Computed values

Fe4SnSi3 [R3, No. 146], uniaxial [0001] strain of +1%
functional: PBE
density of states within about 0.2 eV of the Fermi energy: 0.832 states/eV per atom
spin polarization ratio near the Fermi energy: -74.52 %
maximum atom-resolved spin moment: 1.531 μB
strain energy per atom: 0.853 meV/atom
stress along the uniaxial loading direction (positive for tension): 2.337 GPa

RbFeTe2 [C2/c, No. 15], (100) plane strained biaxially by +1.5%, remaining dimensions unchanged
functional: PBE
mean NN distance: 2.864 Å
shortest Rb nearest-neighbour distance: 3.798 Å
longest Rb bond length in the first coordination shell: 3.985 Å

CaCu2O2 [I4_1/amd, No. 141]
functional: LDA
computed VBM–CBM gap: 1.58 eV

NiZn5O6 [P3m1, No. 156], under biaxial strain of +1% in the (0001) plane
functional: CHGNet 0.3.0 (machine-learned potential)
strain energy per atom: 1.355 meV/atom
average in-plane stress (tensile positive): 1.763 GPa

Hf3Zr2S10, sheet, uniaxial Δa/a0 = +1%, with a the shortest lattice vector
functional: r2SCAN
hole eff. mass (directional harmonic avg.): 0.279 mₑ
strain energy per atom: 0.911 meV/atom
in-plane uniaxial stress (+ tensile, − compressive): 0.812 N/m

YLuO3 [P3m1, No. 156]
functional: r2SCAN
lattice constant a: 3.620 Å
unit-cell parameter c: 17.40 Å
theoretical density: 7.869 g cm⁻³
mean NN distance: 2.247 Å
shortest O nearest-neighbour distance: 2.167 Å
longest O bond length in the first coordination shell: 2.561 Å

Cs3Rb2Br2I3 [I4/mmm, No. 139], uniaxial [001] strain of +0.8%
functional: PBEsol
effective mass of electrons: 0.36 mₑ

LaYH6O6 [P-6]
functional: PBE
remark: doubtful: it includes the strain energy of another functional's geometry
heat of formation: -1.91 eV per atom

TiNbCoAl3 [Amm2, No. 38]
functional: PBE
remark: doubtful: it includes the strain energy of another functional's geometry
heat of formation: -0.34 eV per atom

PtIr2NiSi4 [Pm, No. 6]
functional: PBE
mean bond length between the Ir site and its 10 nearest neighbours: 2.624 Å

Pb2ZrSnO6 [Pmm2, No. 25]
functional: PBEsol
hole eff. mass (directional harmonic avg.): 0.632 mₑ

WMo3O12 [Pm, No. 6], (001) plane strained biaxially by +1.5%, remaining dimensions unchanged
functional: LDA
effective mass of electrons: 1.09 mₑ

HfSSe, sheet
functional: r2SCAN
remark: doubtful
CBM depth below vacuum: 4.93 eV

GeSnSe4, sheet
functional: LDA
CBM depth below vacuum: 5.76 eV

Al4PAs3 [R3m, No. 160]
functional: LDA
cell volume per atom: 22.0 Å³/atom

MnPdTe2 [P-3m1, No. 164], uniaxial [0001] strain of -1.5%
functional: PBE
density of states within about 0.2 eV of the Fermi energy: 0.522 states/eV per atom
spin polarization ratio near the Fermi energy: 13.02 %
maximum atom-resolved spin moment: 3.423 μB

zinc aluminate spinel [Fd-3m, No. 227]
functional: LDA
remark: doubtful: it includes the strain energy of another functional's geometry
heat of formation: -2.99 eV per atom
lab value: formation enthalpy -3.058 eV/atom (gahnite, 298 K)

Ba2ZrTiO6 [P4/mmm], -2% uniaxial strain along [110]
functional: LDA
lattice constant a: 4.037 Å
unit-cell parameter c: 8.091 Å
theoretical density: 6.421 g cm⁻³
mean NN distance: 2.147 Å
shortest Zr nearest-neighbour distance: 2.019 Å
longest Zr bond length in the first coordination shell: 2.118 Å

Sn2SSe [Pmm2]
functional: PET-MAD-S 1.6 (machine-learned potential)
remark: doubtful: it relaxed to a cell whose proportions differ from the given one's by over 8%
cell volume per atom: 27.5 Å³/atom

tetragonal WSi2 [I4/mmm]
functional: WC
cell volume per atom: 13.5 Å³/atom
lab value: volume 13.48 Å³/atom (diffraction)

Ba2H3NO6 [P-62m, No. 189], uniaxial [0001] strain of -1%
functional: PBEsol
remark: without LO-TO splitting
highest phonon wavenumber at q = 0 (without LO–TO splitting): 3666 cm⁻¹

GaBP2 [R3m, No. 160]
functional: PBE+D3
effective mass of electrons: 0.32 mₑ

VReS4, sheet, uniaxial Δa/a0 = +1.5%, with a the shortest lattice vector
functional: r2SCAN
CBM depth below vacuum: 4.71 eV

NiAs-type magnesium telluride
functional: r2SCAN
static k value: 18.4
lab value: MgTe (β, wurtzite, P63mc): static permittivity 6.1

Si4GeC3 [P-43m], -3% biaxial strain in the (110) plane
functional: PBE
remark: doubtful
strain energy per atom: 27.51 meV/atom

Te [C2/m]
functional: rev-vdW-DF2
remark: doubtful: it relaxed to a cell whose proportions differ from the given one's by over 8%
density of states within about 0.4 eV of the Fermi energy: 0.581 states/eV per atom

Y2InGa3N6 [P31m, No. 157]
functional: HSE06@PBE
computed VBM–CBM gap: 2.08 eV

RuCoSi2 [P2_1, No. 4], +1.2% shear deformation between [010] and [100]
functional: PBEsol
net spin moment: 0.17 μB/atom

LiSbTe2 [C2, No. 5]
functional: PBEsol
cell volume per atom: 27.7 Å³/atom

In6WO12 [R-3, No. 148], under biaxial strain of +4.5% in the (0001) plane
functional: HSE06
computed lowest direct bandgap: 3.484 eV

layered perovskite KLaTiO4
functional: PBEsol
lattice constant a: 3.816 Å
unit-cell parameter c: 13.41 Å
theoretical density: 4.928 g cm⁻³
mean NN distance: 2.108 Å
lab value: a = 3.841, c = 13.47 Å (298 K, diffraction)

cobalt dichloride, sheet, +2.4% in-plane biaxial strain
functional: PBE
net spin moment: 1.00 μB/atom